Calculated properties

1. Ba$_2$YTaO$_6$ in Fm-3m, cubic, -1% uniaxial strain along [110]: DFT-PBE (remark: without LO-TO splitting) top optical phonon 799 cm⁻¹
2. Mg2ZnO3 in P-3m1, -1% biaxial strain in the (0001) plane: rigid-ion Morse (force field) lowest optical phonon at the zone centre (negative if imaginary) 162.4 cm⁻¹
3. Pb$_3$ZrNb$_2$O$_9$ in P4/mmm, tetragonal, +2% biaxial strain in the (001) plane: AM05 density of states within about 0.4 eV of the Fermi level 0.318 states/eV per atom
4. KCaZrNbO$_6$ in F-43m, cubic: AM05 calculated smallest direct gap 2.245 eV
5. Bi3TaO7 in P-1: DFT-PBE density 9.048 g/cm³, mean distance to the nearest neighbour 2.088 Å, lattice constant a 6.724 Å, lattice constant b 7.010 Å, lattice constant c 7.693 Å, mean distance from the Ta site to its 6 nearest neighbours 2.009 Å [experimental value: Bi3TaO7 (phase not stated): density 9.327 g/cm³ (from XRD lattice parameters)]
6. B2 RuTi in Pm-3m: PET-OMAD-S (machine-learned potential) energy of formation -0.7 eV per atom [experimental value: formation enthalpy -154 kJ/mol (by calorimetry)]
7. CaMg$_4$Ta in P-6m2, hexagonal: LAK density of states within about 0.4 eV of the Fermi level 0.740 states/eV per atom
8. PtSSe, freestanding sheet, -1.5% biaxial strain in its plane: DFT (LDA) electron affinity 4.6 eV
9. FePtNi$_2$ in Pmm2, orthorhombic, +1.5% uniaxial strain along [100]: DFT-PBE net moment 1.2 μB per atom
10. GeBiGa$_3$Te$_7$ in P3m1, trigonal: DFT (LDA) density of states within about 0.4 eV of the Fermi level 0.368 states/eV per atom
11. zinc-blende InP in F-43m, -1% uniaxial strain along [111]: WC mean electron mass 0.04 electron masses [experimental value: unstrained InP (cubic, F-43m): electron mass 0.08 m_e]
12. pseudobrookite Fe$_2$TiO$_5$: DFT (r2SCAN) net moment 0.0 μB per atom
13. Co$_3$NiC$_2$ in Pm, monoclinic: RPBE density of states within about 0.2 eV of the Fermi level 0.694 states/eV per atom
14. CsRbPtI$_6$ in F-43m, cubic: DFT (r2SCAN) (remark: doubtful: it includes the strain energy of another functional's geometry) energy of formation -1.1 eV per atom
15. hcp Fe in P63/mmc: DFT (r2SCAN) (remark: doubtful) bulk modulus 320 GPa [experimental value: Fe (Im-3m): bulk modulus 169.8 GPa (293 K, soft iron)]
16. Al: MACE-MPA-0 (machine-learned potential) shear modulus (Hill average) 27.56 GPa, Young's modulus (Hill average) 74.33 GPa, elastic constant C11 115.0 GPa, elastic constant C12 65.07 GPa, elastic constant C44 29.42 GPa [experimental value: shear modulus 26.2 GPa (high purity, annealed), Young's modulus 70 GPa (thin rod), C11 108 GPa (fcc, single crystal, 298 K), C12 62 GPa (fcc), C44 28.2 GPa (fcc, single crystal)]